First-principles data

1T-Li$_{2}$NiO$_{2}$
functional: DFT-PBEsol
volume: 8.2 Å³/atom
measured: Li2NiO2 (Immm): volume 9.39 Å³/atom (diffraction)

SnGe4S2Te3 (Cm)
functional: DFT-r2SCAN
mean electron effective mass: 0.24 m_e

M'-LuTaO$_{4}$, -1.2% biaxial strain in the (100) plane
functional: PET-OMat-S (machine-learned potential)
volume: 12.4 Å³/atom
measured: unstrained LuTaO4 (P2/c): volume 11.92 Å³/atom (diffraction)

ZnAu$_{2}$Al (P4/mmm, #123), on the lattice of MgAu2Al
functional: optB86b-vdW
density of states within about 0.2 eV of the Fermi level: 0.259 states/eV per atom
mean Fermi velocity: 12.01 10⁵ m/s

VP (I4$_{1}$md, #109)
functional: HSEsol
remark: without LO-TO splitting
highest zone-center phonon frequency: 435 cm-1

TaNiRhZn (I-4m2, #119)
functional: LDA (VWN)
density of states within about 0.2 eV of the Fermi level: 0.591 states/eV per atom
mean Fermi velocity: 1.723 10⁵ m/s

NaSr$_{2}$LaS$_{4}$ (P2/m, #10)
functional: DFT (LDA)
calculated smallest direct gap: 1.508 eV

MgSn (P-6m2, #187), on the lattice of InSn
functional: DFT-HSE06
density of states within about 0.2 eV of the Fermi level: 0.412 states/eV per atom

Ga$_{5}$PAs$_{3}$Sb (R3m, #160), +1.5% uniaxial strain along [11-20]
functional: DFT-r2SCAN
remark: doubtful: so small a gap may close between the k-points
calculated band gap: 0.02 eV

Cu$_{2}$InGaTe$_{4}$ (I-4, #82), at 8 GPa
functional: DFT-r2SCAN
remark: without LO-TO splitting
highest zone-center phonon frequency: 234 cm-1

Rh$_{2}$In$_{2}$Sn (P-3m1, #164), +1.5% biaxial strain in the (0001) plane
functional: HSEsol
calculated band gap: 0.00 eV

Ni$_{2}$AuIn$_{3}$ (Cmmm, #65)
functional: r2SCAN+rVV10
formation energy: -0.22 eV/atom

Y$_{2}$BiO$_{2}$ (I4/mmm, #139), +1.5% uniaxial strain along [100]
functional: r2SCAN+SOC
remark: doubtful
energy relative to the unstrained cell: 0.689 meV/atom

GaNbO$_{4}$ (C2/m, #12), -0.75% biaxial strain in the (001) plane
functional: DFT-r2SCAN
lowest optical phonon at the zone centre (negative if imaginary): 114.5 cm⁻¹
mean electronic relative permittivity: 4.200
long-wavelength refractive index (mean over directions): 2.049

CaAg$_{2}$Ge$_{2}$ (I4/mmm, #139), -1% uniaxial strain along [110]
functional: DFT-r2SCAN
density of states within about 0.2 eV of the Fermi level: 0.285 states/eV per atom
energy relative to the unstrained cell: 0.420 meV/atom
uniaxial stress, positive in tension: -0.716 GPa

ZrSnO$_{4}$ (I-4m2, #119), +1.6% biaxial strain in the (001) plane
functional: PET-OMat-S (machine-learned potential)
remark: without LO-TO splitting
highest zone-center phonon frequency: 638 cm-1

MgTaIr$_{2}$ (Fm-3m, #225)
functional: DFT-HSE06
density of states within about 0.2 eV of the Fermi level: 0.711 states/eV per atom
mean Fermi velocity: 3.814 10⁵ m/s

Ti$_{2}$PdCoZn$_{2}$In$_{2}$ (P-4m2, #115)
functional: DFT-r2SCAN
formation energy: -0.25 eV/atom

Cs$_{4}$TlI$_{4}$Cl (I4, #79), -0.8% uniaxial strain along [100]
functional: DFT-r2SCAN
volume: 53.4 Å³/atom

BaCaPtAl (R3m, #160)
functional: SevenNet-l3i5 (machine-learned potential)
shear modulus (Hill average): 4.16 GPa
Young's modulus (Hill average): 10.70 GPa
elastic constant C11: 38.34 GPa
elastic constant C12: 17.22 GPa
elastic constant C13: -0.55 GPa
elastic constant C33: 4.95 GPa

Lu2SbO2 (I4/mmm)
functional: DFT-HSE06
formation energy: -2.78 eV/atom

RbPtO$_{6}$I (P312, #149)
functional: WC
formation energy: -0.81 eV/atom

hexagonal Co$_{3}$N, -2.25% biaxial strain in the (11-20) plane
functional: DFT-r2SCAN
net magnetic moment: 0.89 μB/atom

SrCoIn2 (Cmcm)
functional: PET-OMat-S (machine-learned potential)
volume: 24.0 Å³/atom

Ta$_{3}$Mo (P2/m, #10)
functional: DFT-r2SCAN
mean distance from the Mo site to its 8 nearest neighbours: 2.808 Å

Au$_{3}$Sn$_{6}$BiSb$_{2}$ (C2/m, #12), +0.75% uniaxial strain along [001]
functional: DFT-r2SCAN
longest distance from Sn to its first shell of neighbours: 3.141 Å

Ba$_{2}$LuPO$_{6}$ (Fm-3m, #225), +0.8% biaxial strain in the (001) plane
functional: DFT-r2SCAN
energy relative to the unstrained cell: 1.569 meV/atom
mean in-plane stress, positive in tension: 2.449 GPa

Ta$_{3}$AlB$_{8}$ (P6/mmm, #191)
functional: OFR2
density of states within about 0.4 eV of the Fermi level: 0.237 states/eV per atom

rock-salt BaTe (Fm-3m, #225)
functional: DFT-r2SCAN
remark: without LO-TO splitting
highest zone-center phonon frequency: 94 cm-1

CaScCu2Pb2 (P-3m1)
functional: mBEEF
volume: 22.2 Å³/atom

hexagonal GaP, -0.75% biaxial strain in the (11-20) plane
functional: DFT-r2SCAN
volume: 20.0 Å³/atom
measured: unstrained GaP (F-43m): volume 20.24 Å³/atom (diffraction)

CrSn$_{2}$ (I4/mmm, #139)
functional: DFT (LDA)
elastic constant C13: 90.14 GPa
elastic constant C33: 150.0 GPa
elastic constant C44: 85.30 GPa
Poisson's ratio (Hill average): 0.262
longitudinal speed of sound in a polycrystal: 4.769 km/s
transverse speed of sound in a polycrystal: 2.710 km/s